Computed values

According to r²SCAN, Ca4B6O13 (I-43m, no. 217) has a volume of 10.7 Å^3/atom.
According to r2SCAN+rVV10, PbLi3 (Fm-3m, no. 225) has a volume of 18.3 Å^3/atom. As measured, it has a volume of 18.69 Å³/atom (diffraction).
At the r²SCAN level, TaBa2O4 (I4/mmm, no. 139) shows a magnetic moment of 0.00 Bohr magnetons per atom.
According to r2SCAN+rVV10, CdSc6Te2 (P-62m, no. 189) has a volume of 22.8 Å^3/atom.
At the RPBE level, a (103)-oriented surface of SnIn6Pt2Pr (I4/mmm, no. 139) shows a WF of 3.42 eV.
According to r²SCAN, a dilute Ti solute in Hf3BN2 (Immm) has a ΔH_sol(Ti) of 0.01 eV, an enthalpy of solution of Ti at saturation of 0.52 eV and a ΔV per Ti atom of -3.8 Å3.
According to r²SCAN, ReHf15O32 (Cm, no. 8) has a K0 of 246 GPa.
According to r²SCAN, Mo7ZrBa24O48 (P1, no. 1) has a density of 6.13 g/cm³, a ΔE vs. competing phases of 28 meV atom⁻¹ and a cohesive energy per atom of 5.69 eV per atom.
At the rev-vdW-DF2 level, Pt11AsS24 (R-3, no. 148) shows a density of 7.48 g/cm³, a ΔE vs. competing phases of 8 meV atom⁻¹ and a D(EF) of 0.24 per eV per atom.
According to r²SCAN, YCu9Ga2 (I41/amd) has an E_f of -0.17 eV per atom.
At the r²SCAN level, the (10-10) surface of Hf3GaC2 (P63/mmc) shows a surface energy γ of 2.08 J/m^2.
According to r2SCAN+rVV10, a neutral Se vacancy defect in Pd3Ta2Se8 (Pbam, no. 55) (in the selenium-rich limit) has a defect formation enthalpy ΔHf of 2.20 eV.